Computed values

| crystal | symmetry | case | method | remark | atomic volume [Å³/atom] | experiment |
|---|---|---|---|---|---|---|
| orthorhombic Cd4 Ir1 Sr1 | Pmma | - | PET-MAD-S 1.6 (machine-learned potential) | - | 23.7 | - |
| simple cubic Sb | - | at 1 GPa | DFT (PBE) | - | 29.5 | Sb (Pm-3m) at ambient pressure: volume = 31.55 Å³/atom (diffraction) |
| monoclinic Bi1 Sb1 Se1 Te2 | P2₁/m | - | PBE+D3 | - | 31.7 | - |
| Fe5Pt3Ni4 | Pm | -1.2% biaxial strain in the (001) plane | DFT (PBEsol) | - | 11.9 | - |
| rhombohedral CdSnO₃ | - | - | rev-vdW-DF2 | - | 13.3 | - |
| hexagonal Ag1 Ca1 P1 | P6̄2m | +0.5% uniaxial strain along [0001] | DFT (PBE) | - | 20.2 | unstrained Ag1 Ca1 P1 (P-62m): volume = 19.93 Å³/atom (diffraction) |
| CuAu-ordered InGaSb₂ | - | - | DFT (LDA) | - | 30.7 | - |
| α-quartz SiO₂ | P3₂21 | +2% biaxial strain in the (0001) plane | non-SCC DFTB (tight binding) | - | 12.8 | unstrained SiO2 (P3121): volume = 12.58 Å³/atom (diffraction) |
| tetragonal Ag1 Cu1 S1 | P4/nmm | - | PET-MAD-S 1.6 (machine-learned potential) | - | 16.1 | Ag1 Cu1 S1 (Pmc21): volume = 17.58 Å³/atom (13 K, diffraction) |
| cubic GeS | Fm3̄m | - | DFT (PBE) | - | 19.9 | GeS (Pnma): volume = 20.54 Å³/atom (diffraction) |
| trigonal Al10 Mo1 W1 | P312 | at 4 GPa | DFT (r2SCAN) | - | 14.7 | - |
| cubic Fe1 Pt1 | Pm3̄m | - | DFT (PBE) | not the ground state | 14.3 | Fe1 Pt1 (P4/mmm): volume = 13.70 Å³/atom (diffraction) |
| cubic Au1 Ge2 | Fm3̄m | - | DFT (PBE) | - | 20.9 | - |
| CuAlCr4S8 | F-43m | - | DFT (PBE) | - | 17.6 | - |
| monoclinic C2 Ge3 Si4 Sn1 | Cm | +1% uniaxial strain along [001] | GFN1-xTB (tight binding) | - | 17.8 | - |
| rhombohedral C2 Ti1 V1 | R3̄m | - | DFT (PBEsol) | - | 9.3 | - |